Calculated properties

WC predicts that chalcopyrite silver aluminum telluride has a calculated band gap of 1.0 eV. In the lab, it shows a band gap of 2.3 eV.